Calculated properties

We ran DD-RSH-CAM on YTeBr (space group Pmmn) (+1% biaxial strain in the (001) plane) and found that its computed band gap is 2.62 eV. When ScGaAl2N4 (space group #65) is calculated with r²SCAN, the a-axis length is 5.951 Å, the unit-cell parameter b is 8.414 Å, the c-axis lattice parameter is 3.000 Å, the density is 4.968 g/cm^3 and the average nearest-neighbor distance is 2.086 Å. We ran HSE06 on Nb5Hf (space group #12) (-1.5% uniaxial strain parallel to [100]) (remark: without LO-TO splitting) and found that its maximum zone-center phonon frequency (no LO-TO splitting) is 206 cm-1. When CoPtSi4 (space group #166) is calculated with HSE06 (remark: without LO-TO splitting), the maximum zone-center phonon frequency (no LO-TO splitting) is 383 cm-1. We ran vdW-DF3-opt2 on ordered Ge0.75Si0.25 (space group #51) ((010) in-plane biaxial strain of +3%, no out-of-plane cell relaxation) and found that its energy relative to the unstrained structure is 18.88 meV/atom and its direction-averaged in-plane stress σip (positive for tension) is 4.200 GPa. When SrTiO3 (space group #148) (+1.5% (10-10) biaxial strain) is calculated with rigid-ion Morse (force field), the energy relative to the unstrained structure is 4.115 meV/atom and the direction-averaged in-plane stress σip (positive for tension) is 3.146 GPa. When IrRhAgGa (space group F-43m) is calculated with RPA@r2SCAN, the enthalpy of formation is -0.02 eV per atom. We ran GFN1-xTB (tight binding) on WZ InP (+0.75% uniaxial strain parallel to [1-100]) and found that its atomic volume is 26.8 Å³ per atom. Experimentally, unstrained InP (F-43m) has a volume of 25.41 Å³/atom (diffraction). When Ba2SeH2 (space group #139) is calculated with r²SCAN, the min. optical phonon freq. at Γ (imag. as negative) is 72.02 cm-1. When Mg2Mn2S3Te (space group Pm) is calculated with LDA, the magnetic moment per atom is 0.00 μB/atom. When Ba2Y2Ag2S2Te3Se (space group #8) is calculated with PET-OMAD-S (machine-learned potential), the aggregate shear-wave velocity VS is 2.118 km s⁻¹ and the Debye temperature from elastic wave velocities is 232.7 K. When Mg6ZnGa (space group #200) is calculated with LDA, the enthalpy of formation is -0.03 eV per atom. We ran HSE06 on CdIn2SiAs2P2 (space group #42) and found that its enthalpy of formation is -0.28 eV per atom. We ran BEEF-vdW on Cs2BeO2 (space group #139) and found that its atomic volume is 26.2 Å³ per atom. When MgSnO3 (space group #11) (-1.6% uniaxial strain parallel to [010]) is calculated with PET-OMat-S (machine-learned potential), the atomic volume is 13.5 Å³ per atom. We ran HSE06 on MgCd3SSe3 (space group #160) ((0001) in-plane biaxial strain of +2%, no out-of-plane cell relaxation) and found that its computed band gap is 1.77 eV. We ran PET-MAD-S 1.6 (machine-learned potential) on SrCa3Ag6In2 (space group R3m) (remark: without LO-TO splitting) and found that its maximum zone-center phonon frequency (no LO-TO splitting) is 168 cm-1. We ran r2SCAN+D3(BJ) on Ti2TaS5Se (space group P3m1) and found that its density of electronic states g(E) within roughly 0.2 eV on either side of the Fermi level is 0.320 states/eV per atom. We ran r²SCAN on TaRu3Ge2 (space group P4/mmm) (-1.6% uniaxial strain along [001]) and found that its density of electronic states g(E) within roughly 0.2 eV on either side of the Fermi level is 0.514 states/eV per atom and its axial stress under uniaxial loading (tensile positive) is -3.832 GPa. We ran PBEsol on LaAl2GaN4 (space group Pmm2) and found that its mh* (harmonic average over directions) is 1.037 m₀, its Voigt–Reuss–Hill shear modulus is 54.87 GPa, its VRH-averaged elastic modulus E is 147.0 GPa, its Poisson's ratio (Hill) is 0.339 and its longitudinal sound speed in the polycrystalline material is 6.603 km s⁻¹. We ran mBEEF on B5N3Sb2 (space group #44) and found that its density of electronic states g(E) within roughly 0.2 eV on either side of the Fermi level is 0.136 states/eV per atom. When ordered Ga0.4In0.6N (space group #160) is calculated with MACE-MPA-0 (machine-learned potential), the enthalpy of formation is -0.11 eV per atom. When TiNb2 (space group #227) (in the TiW2 lattice) is calculated with HISS, the computed band gap is 0.00 eV. When BaZnIn (space group #12) is calculated with PET-OMat-S (machine-learned potential) (remark: doubtful: it relaxed to a cell whose proportions differ from the given one's by over 8%), the min. optical phonon freq. at Γ (imag. as negative) is 42.42 cm-1. When ZnInPTe (space group #160) is calculated with HSE06, the highest phonon frequency at q = 0 for the cell used in the calculation is 337.9 cm-1. When LaNbO4 (space group #141) is calculated with DD-RSH-CAM, the computed minimum direct band gap is 7.542 eV. Experiment gives LaNbO4 (monoclinic fergusonite, C2/c) a band gap of 4.35 eV (powder, UV-vis diffuse reflectance). When NaCrTiS4 (space group Cm) (at 5 GPa) is calculated with HSE06, the min. optical phonon freq. at Γ (imag. as negative) is 90.25 cm-1. When NiPtPd8Bi2 (space group C2/m) is calculated with HSE06, the density of electronic states g(E) within roughly 0.4 eV on either side of the Fermi level is 0.508 states/eV per atom. We ran SevenNet-0 (machine-learned potential) on LiSmS2 (space group #166) and found that its min. optical phonon freq. at Γ (imag. as negative) is 76.75 cm-1. When BaAg2Te2 (space group #139) is calculated with PBEsol (remark: without LO-TO splitting), the maximum zone-center phonon frequency (no LO-TO splitting) is 131 cm-1. When Co2PdPt5 (space group #139) (+2.4% uniaxial strain parallel to [001]) is calculated with r²SCAN, the magnetic moment per atom is 0.77 μB/atom. When Pt5S3Se5Te2 (space group #156) (8 GPa) is calculated with BEEF-vdW, the density of electronic states g(E) within roughly 0.4 eV on either side of the Fermi level is 0.295 states/eV per atom.